First-principles data

We ran rev-vdW-DF2 on In3SbTe6 in Pm, no. 6 and found that its mean atomic volume is 31.4 Å^3/atom.
We ran r2SCAN meta-GGA on Sc4Zr in C2/m and found that its unit-cell edge length a is 10.30 Å, its b lattice parameter is 4.592 Å and its c-axis length is 7.286 Å.
We ran HSE06 hybrid DFT on LaTaN2O in Pmc21 and found that its formation energy is -2.08 eV/atom.
We ran DFT (PBEsol) on VCo2NiSi5 in Imm2, no. 44 and found that its formation energy is -0.53 eV/atom.
We ran DFT-LDA on Y3NbO7 in C2221, no. 20 (remark: doubtful: it includes the strain energy of another functional's geometry) and found that its formation energy is -3.90 eV/atom.
When the (1 0 1) surface plane of Rh3Si in I4/mcm, no. 140 (film thickness 6.5 Å) is calculated with r2SCAN meta-GGA, the surface energy γ is 2.08 J m-2.
We ran rev-vdW-DF2 on Si2Sb2Te3S3 in P1, no. 1 and found that its mean atomic volume is 28.1 Å^3/atom.
We ran r2SCAN meta-GGA on FePt4Pd in P4/mmm, no. 123 and found that its calculated band gap is 0.00 eV.
We ran DFT (PBEsol) on the (100) surface of Sc4Ru3Co in I4/mmm (6.7 Å film) and found that its net spin moment is 0.09 Bohr magnetons per atom.
We ran r2SCAN meta-GGA on Zn incorporated on the Ga sublattice (Zn_Ga) in YRhGa in Pnma, no. 62 (1 out of 8) and found that its unit-cell edge length a is 6.819 Å, its b lattice parameter is 4.266 Å, its c-axis length is 7.764 Å, its average nearest-neighbor distance at the 4-coordinate dopant site is 2.644 Å and its change in cell volume per atom is -0.043 %.
When a neutral missing Ti atom (v_Ti) in SrMg2Ti2O7 in Imm2, no. 44 (24-atom supercell, elemental reference states) is calculated with AM05 (remark: doubtful: it includes the strain energy of another functional's geometry), the E_f is 15.24 eV.
We ran DFT (PBEsol) on Hf5Zr2N2 in C2/m, no. 12 and found that its softest optical mode frequency at q = 0 (negative if unstable) is 81.88 cm⁻¹.
When S incorporated on the Se sublattice (S_Se) (4-fold site) in ZrSe2 in Pca21, no. 29 (1 out of 16) is calculated with HSE06@PBE, the calculated widest DOS gap near the Fermi level EF is 1.514 eV and the calculated E_LUMO − E_HOMO is 1.514 eV. Measurements on undoped ZrSe2 (C6 (CdI2 type), P-3m1) find an optical gap of 1.2 eV (298 K).
When a film with its surfaces parallel to the (100) planes of Pd2Zn5 (roughly 13 Å in thickness, outermost Zn sites occupied by Hg) is calculated with DFT (PBEsol), the density of electronic states g(E) within roughly 0.2 eV on either side of the Fermi level is 0.353 states/eV per atom.
When Fe substituting for Ni (site 2 of 4) in Pd3Ni7 in P-6m2 (4.76% Fe) is calculated with DFT (PBEsol), the density of electronic states g(E) within roughly 0.4 eV on either side of the Fermi level is 1.520 states/eV per atom, the spin polarization around the Fermi energy is -55.92 %, the total magnetic moment per cell is 17.92 μ_B and the largest local spin magnetic moment μ_spin is 2.833 μ_B.
When HfTiSSe2Te in Pm, no. 6 is calculated with MN15-L, the density of electronic states g(E) within roughly 0.4 eV on either side of the Fermi level is 0.200 states/eV per atom.
When neutral interstitial H (H_i) in PtPd3In4 in R-3m, no. 166 (calculated in a cell of 32 atoms) is calculated with HSEsol, the density of electronic states g(E) within roughly 0.4 eV on either side of the Fermi level is 0.270 states/eV per atom.
When a 2D slab of RhGaSe3 is calculated with r2SCAN meta-GGA, the unit-cell edge length a is 3.761 Å, the b lattice parameter is 6.348 Å and the thickness t measured between outermost atomic centres is 6.883 Å.
When neutral antisite In on the Cu sublattice (In_Cu) in CuInCl4 in I-4, no. 82 (30-atom supercell, elemental reference states) is calculated with HSE06 hybrid DFT (remark: doubtful: it includes the strain energy of another functional's geometry), the E_f is 0.41 eV.
When neutral interstitial O (O_i) in La5SnGe2 in Fmmm, no. 69 (calculated in a cell of 32 atoms) is calculated with r2SCAN meta-GGA, the maximum host-atom displacement Δr_max is 0.264 Å.
We ran HSE06 hybrid DFT on Zr incorporated on the Al sublattice (Zr_Al) (site 2 of 2) in D022 VAl3 (Zr doping level: 16.7%) and found that its density of electronic states g(E) within roughly 0.4 eV on either side of the Fermi level is 0.324 states/eV per atom.
We ran DFT (PBEsol) on Eu incorporated on the Ba sublattice (Eu_Ba) (site 2 of 2) in Ba3Hf2BiO9 in P-3, no. 147 (1 out of 9) (remark: doubtful: the average over energy may be far from the value at the Fermi level itself, and can even change the other way) and found that its density of electronic states g(E) within roughly 0.4 eV on either side of the Fermi level is 0.339 states/eV per atom.
When a neutral Ge vacancy in WCoGe2Si2 in P4/mmm (24-atom cell, from the pure elements) is calculated with MACE-MPA-0 (machine-learned potential), the E_f is -0.42 eV.
When F incorporated on the N sublattice (F_N) (next to 2 Hf and 4 Sc) in Sc5Hf3N8 in R-3m, no. 166 (1 out of 16) is calculated with r2SCAN meta-GGA, the density of electronic states g(E) within roughly 0.4 eV on either side of the Fermi level is 0.236 states/eV per atom.
We ran HISS on the (1 1 0) surface plane of Pd5Ni in P4/mmm, no. 123 (film thickness 5.8 Å) and found that its E_vac − EF is 4.84 eV.
When Ba incorporated on the La sublattice (Ba_La) (next to 10 Mg and 3 Pd) in Mg4La2PtPd in Amm2, no. 38 (1 out of 6) is calculated with DFT (PBEsol), the density of electronic states g(E) within roughly 0.4 eV on either side of the Fermi level is 0.572 states/eV per atom.
When CrV2MoO6 in R3, no. 146 is calculated with SOGGA (remark: not the ground state; doubtful), the largest local spin magnetic moment μ_spin is 2.600 μ_B.
When a 2D slab of PtSn2Nb2S10 in Cm, no. 8 (1 ML) is calculated with rVV10, the IP is 6.17 eV.
When a neutral missing O atom (v_O) in Ba2Mn2As2O in C2/m, no. 12 (calculated in a cell of 28 atoms) is calculated with DFT (PBEsol), the total magnetic moment per cell is 0.000 μ_B and the largest local spin magnetic moment μ_spin is 3.490 μ_B.
When a neutral O vacancy (site 2 of 4) in Lu2Si2O7 in P41212 (44-atom cell) is calculated with HSE06 hybrid DFT, the calculated widest DOS gap near the Fermi level EF is 4.048 eV and the calculated E_LUMO − E_HOMO is 4.048 eV. In experiments on undoped Lu2Si2O7 (C2/m), the optical gap is 7.15 eV (10 K, exciton peak in synchrotron VUV luminescence excitation).
We ran r²SCAN+rVV10 on N substituting for P in a sheet of CrPO5 (1 in 4) and found that its IP is 7.54 eV.
We ran HSE06 hybrid DFT on the (1 0 0) surface plane of CdHg4Se4Te in I-4m2, no. 119 (film thickness 6.6 Å) and found that its calculated band gap is 1.20 eV.